DFT-PBEsol gives orthorhombic PtSi in Pnma a formation energy per atom of -0.73 eV atom⁻¹. In experiments on PtSi (Pnma), the formation enthalpy is -120 kJ/mol (298.15 K).
DFT-r2SCAN gives Nb4VRu in P4/mmm a formation energy per atom of -0.14 eV atom⁻¹.
DFT-PBEsol predicts that Ta3Mo5 in I4/mmm has a formation energy per atom of -0.16 eV atom⁻¹.
DFT-PBEsol gives Mg3WRh4 in I4/mmm a formation energy per atom of -0.40 eV atom⁻¹.
optB86b-vdW gives SnS in P4/nmm (remark: doubtful: it includes the strain energy of another functional's geometry) a formation energy per atom of -0.59 eV atom⁻¹. Measurements on SnS (Pnma) find a formation enthalpy of -100 kJ/mol (298 K).
SOGGA gives ordered Zn0.375Cd0.625Te in P1 (remark: doubtful: it includes the strain energy of another functional's geometry) a formation energy per atom of -0.21 eV atom⁻¹.
r2SCAN+rVV10 predicts that a free-standing 2D crystal of RhTeBr in P21/m (1 layer) (remark: doubtful: it includes the strain energy of another functional's geometry) has a formation energy per atom of -0.53 eV atom⁻¹.
DFT-HSE06 predicts that Sr2CaPbS4 in P2/m has a formation energy per atom of -1.88 eV atom⁻¹.
PET-MAD-S 1.6 (machine-learned potential) gives Y3ScBiTe3 in Amm2 a formation energy per atom of -1.38 eV atom⁻¹.
DFT (LDA) gives VW3 in Fm-3m a formation energy per atom of -0.09 eV atom⁻¹.
DFT-HSE06 predicts that ScMnSi in Pnma has a formation energy per atom of -0.61 eV atom⁻¹.
DFT-r2SCAN predicts that TiNb2Mo5 in I4/mmm has a formation energy per atom of -0.11 eV atom⁻¹.
HSE06+D3(BJ) predicts that a free-standing 2D crystal of PtTeSe4 in C2/m (1 layer) (remark: doubtful: it includes the strain energy of another functional's geometry) has a formation energy per atom of 0.07 eV atom⁻¹.
DFT-HSE06 predicts that CdHg3Te4 in I-42m has a formation energy per atom of -0.35 eV atom⁻¹.
r2SCAN+D3(BJ) predicts that YInSe3 in P3m1 has a formation energy per atom of -1.42 eV atom⁻¹.
MS1 gives V3Si2 in P4/mbm (remark: doubtful: it includes the strain energy of another functional's geometry) a formation energy per atom of -0.43 eV atom⁻¹.
DFT-r2SCAN predicts that Sn4Se5 in I4/m has a formation energy per atom of -0.38 eV atom⁻¹.
DFT-r2SCAN predicts that Y3Pd2Zn in P-3m1 has a formation energy per atom of -0.73 eV atom⁻¹.
DFT-HSE06 predicts that Ag2GeS3 in Imm2 has a formation energy per atom of -0.28 eV atom⁻¹. Measurements on Ag2GeS3 (Cmc21) find a formation enthalpy of -198 kJ/mol (298 K, EMF).
BEEF-vdW predicts that ordered W0.5Mo0.5S0.75Te1.25 in P3m1 has a formation energy per atom of -0.33 eV atom⁻¹.
DFT-PBEsol gives Mg8In3 in C2/m a formation energy per atom of -0.09 eV atom⁻¹.
SG4 predicts that TaTi5In2 in I4/mmm has a formation energy per atom of -0.15 eV atom⁻¹.
r2SCAN+SOC predicts that TlSe-type InGaSe2 in I4/mcm (remark: doubtful: it includes the strain energy of another functional's geometry) has a formation energy per atom of -0.63 eV atom⁻¹.
optPBE-vdW gives SrZnO2 in Pna21 (remark: doubtful: it includes the strain energy of another functional's geometry) a formation energy per atom of -2.23 eV atom⁻¹.
PET-OMAD-S (machine-learned potential) predicts that Sc4RhPd2Au in R-3m has a formation energy per atom of -0.90 eV atom⁻¹.
DFT-HSE06 gives anti-K2NiF4-type K4OBr2 a formation energy per atom of -1.54 eV atom⁻¹.
DFT-PBEsol gives MgB7 in Imma a formation energy per atom of -0.14 eV atom⁻¹.
DFT-HSE06 predicts that Sc2In3AlN6 in P31m (remark: doubtful: it includes the strain energy of another functional's geometry) has a formation energy per atom of -0.82 eV atom⁻¹.
SOGGA predicts that Rh2NiGe in Fm-3m (remark: doubtful: it includes the strain energy of another functional's geometry) has a formation energy per atom of -0.35 eV atom⁻¹.
DFT-PBEsol predicts that ordered Ag2HgGeTe0.5S1.5Se2 in P1 has a formation energy per atom of -0.17 eV atom⁻¹.
DFT-PBEsol predicts that AgInS2 in Pna21 has a formation energy per atom of -0.43 eV atom⁻¹.
revTPSS predicts that KRb2Ag3O6 in P2/m (remark: doubtful: it includes the strain energy of another functional's geometry) has a formation energy per atom of -0.61 eV atom⁻¹.